DFT results

Calculations on HfZr2TiO8 (C222) (+1.5% biaxial strain in the (010) plane) with G0W0+BSE yield a binding energy E$_{b}$ of the lowest-energy direct exciton of 0.586 eV, a first bright exciton energy E$_{X}$ of 4.147 eV and a n$_{BSE}$(589 nm) of 2.188.
Calculations on wolframite-type MgWO4 (P2/c) with HSE06+BSE yield a binding energy E$_{b}$ of the lowest-energy direct exciton of 1.114 eV, a first bright exciton energy E$_{X}$ of 4.024 eV and a n$_{BSE}$(589 nm) of 2.194. In the lab, it shows a refractive index of 2.0478 (at 633 nm, middle principal value, prism coupler).
With HSE06+BSE, we obtain for HfNF (R-3m) a binding energy E$_{b}$ of the lowest-energy direct exciton of 0.529 eV and a n$_{BSE}$(589 nm) of 2.356.
With HSE06+BSE, we obtain for KBi$_{2}$NbO$_{6}$ (R3) a binding energy E$_{b}$ of the lowest-energy direct exciton of 0.478 eV, a first bright exciton energy E$_{X}$ of 3.790 eV, an onset of the high-absorption region (α ≥ 10/μm) of 3.666 eV, an optical reflectivity at a wavelength of 589 nm of 19.53 % and a n(589 nm) of 2.584.
With G0W0+BSE, we obtain for C$_{2}$H$_{6}$Zn (P2$_{1}$/c) (at a pressure of 8 GPa) a binding energy E$_{b}$ of the lowest-energy direct exciton of 0.724 eV and a n$_{BSE}$(589 nm) of 2.044.
Calculations on C$_{8}$H$_{6}$Se$_{2}$ (P2$_{1}$/c) (at a pressure of 4 GPa) with HSE06+BSE yield a binding energy E$_{b}$ of the lowest-energy direct exciton of 0.573 eV and a first bright exciton energy E$_{X}$ of 2.603 eV.
With HSE06+BSE, we obtain for cubic perovskite KMnCl$_{3}$ (at a pressure of 2 GPa) a binding energy E$_{b}$ of the lowest-energy direct exciton of 1.133 eV, a first bright exciton energy E$_{X}$ of 4.546 eV and a n$_{BSE}$(589 nm) of 1.812.
Calculations on a 2D form of MgCl$_{2}$ (ε$_{biax}$ = -0.5% in plane) with HSE06+BSE yield a binding energy E$_{b}$ of the lowest-energy direct exciton of 1.839 eV and a first bright exciton energy E$_{X}$ of 5.677 eV.